r²SCAN run on Fe7Ni2 (space group Fmmm) finished: volume per atom = 11.6 Å³ per atom
r²SCAN run on Au3Pb intermetallic (space group No. 221) finished: volume per atom = 20.4 Å³ per atom
r2SCAN+rVV10 run on In4Sb3Se (space group No. 121) finished: volume per atom = 34.5 Å³ per atom
r2SCAN+rVV10 run on Nb2CuAl3 intermetallic (space group No. 166) finished: volume per atom = 15.0 Å³ per atom
r2SCAN+rVV10 run on CoTe (space group P63/mmc) finished: volume per atom = 18.3 Å³ per atom
GGA-PBEsol run on calcium gallium germanide CaGaGe (space group No. 194) finished: volume per atom = 21.5 Å³ per atom [measured: volume 22.31 Å³/atom (diffraction)]
r2SCAN+D4 run on silver vanadium oxide AgV3O8 (space group No. 11) finished: volume per atom = 12.2 Å³ per atom
r²SCAN run on terbium nickel copper boride TbNi3CuB (space group No. 191) finished: volume per atom = 12.4 Å³ per atom
HSE06+D3 run on silver magnesium tin telluride Ag2MgSnTe4 (space group No. 82) finished: volume per atom = 31.8 Å³ per atom
r2SCAN+rVV10 run on ZnAs (zinc monoarsenide) (space group No. 61) finished: volume per atom = 19.1 Å³ per atom [measured: volume 19.49 Å³/atom (300 K, diffraction)]
r²SCAN run on TaNbCu2Al2 intermetallic (space group No. 38) finished: volume per atom = 14.4 Å³ per atom
r²SCAN run on calcium zirconium titanium oxide CaZrTi2O7 (space group No. 2) finished: volume per atom = 11.5 Å³ per atom
HSE06+D3 run on Cd2GeTe4 (space group No. 82) finished: volume per atom = 31.2 Å³ per atom
r2SCAN+rVV10 run on Er5Al intermetallic (space group No. 12) finished: volume per atom = 27.9 Å³ per atom
revTPSS run on copper cobalt sulfide CuCo5S8 (space group No. 216) finished: volume per atom = 14.7 Å³ per atom
r²SCAN run on scandium titanium nitride ScTi3N4 (space group No. 65) finished: volume per atom = 9.9 Å³ per atom
r2SCAN+rVV10 run on Sc3Sb2Se (space group No. 12) finished: volume per atom = 23.5 Å³ per atom
HSE run on InVO4 (space group Cmcm) finished: volume per atom = 13.6 Å³ per atom [measured: volume 13.53 Å³/atom (diffraction)]
r2SCAN+rVV10 run on Cs2PtI4 (space group P4/mmm) finished: volume per atom = 49.0 Å³ per atom
r²SCAN run on Cs2Mg5Ga3 intermetallic (space group No. 139) finished: volume per atom = 29.3 Å³ per atom
r²SCAN run on L12 yttrium trialuminide (space group No. 221) finished: volume per atom = 19.1 Å³ per atom
r2SCAN+U run on BaMo3O10 (barium trimolybdate) (space group No. 14) finished: volume per atom = 13.9 Å³ per atom
r²SCAN run on PrZnGa3 (space group I-4m2) finished: volume per atom = 19.4 Å³ per atom
vdW-DF-cx run on GeSb3Se6 (space group No. 146) finished: volume per atom = 27.3 Å³ per atom